First-principles data

NbInSn in Fddd | r2SCAN | volume per atom 23 Å³ per atom
Mn3C6N8S3 in P-6 | r2SCAN+U+rVV10 (remark: the magnetic order is undecided) | maximum local magnetic moment 4.27 μB | magnetic polarization J 0.20 T | FM stabilisation energy against the most favourable competing order -69 meV per magnetic atom
perovskite KVF3 in Pm-3m | r2SCAN+U | volume per atom 14 Å³ per atom; vs experimental value: volume 14.10 Å³/atom (diffraction)
FeCdBiSrO6 in P2_1, gap: HSE06, wavelength: 589, thickness: 500 | r2SCAN+U with independent particles and HSE06's gap | polarization-dependent absorption edge shift 0.18 eV | linear absorption coefficient at a wavelength of 589 nm 0.06 per μm | photovoltaic efficiency limit for an absorber thickness of 500 nm 10.8 % | ion-clamped dielectric constant within the independent-particle approximation (IPA) 5.53
SrW3 in Pm-3n | r2SCAN | ΔE_f 1.7 eV/atom
Cu20Fe2O13 in R-3m | r2SCAN+U | ΔE_f -0.7 eV/atom
TiO7N2 in Cmc2_1 | r2SCAN+rVV10 | D_calc 2.60 g cm⁻³ | E_hull (compound itself excluded from the hull) 66 meV atom⁻¹ | E_coh 4.57 eV/atom
RhFe2 in P-3m1 | r2SCAN | net magnetic moment μ 2.4 μB per atom
Mn2Sr2O5 in Pbam | r2SCAN+U | D_calc 5.35 g cm⁻³ | E_hull (compound itself excluded from the hull) -20 meV atom⁻¹
TiSi3 in P21/m | r2SCAN | D_calc 3.56 g cm⁻³ | E_hull (compound itself excluded from the hull) 70 meV atom⁻¹ | E_coh 5.01 eV/atom | electronic DOS g(E_F) 0.23 per eV per atom
ScAgF6 in Fm-3m, (311) facet | r2SCAN | specific surface energy 0.4 J m⁻²
GaHg2AgS4 in I-4 | r2SCAN | volume per atom 24 Å³ per atom
SiS in Pmna | r2SCAN+rVV10 | ΔE_f -0.5 eV/atom
YSe2F in P4/nbm | r2SCAN+rVV10 | ΔE_f -2.3 eV/atom
SnMnCu2O4 in P2/m, start: HSE06 | spin-polarised G0W0@HSE06 (with r2SCAN+U's spin-orbit coupling added) | QP band gap E_g (G0W0/HSE06, with SOC) 2.43 eV | conduction band edge spin splitting (HSE06+G0W0 with SOC) 0.00 eV | energy of the lowest unoccupied d state above the CBM (G0W0 on HSE06, with SOC) 3.87 eV
AlYSr2O5 in Pbcm | r2SCAN | D_calc 5.07 g cm⁻³ | E_hull (compound itself excluded from the hull) 19 meV atom⁻¹ | E_coh 6.20 eV/atom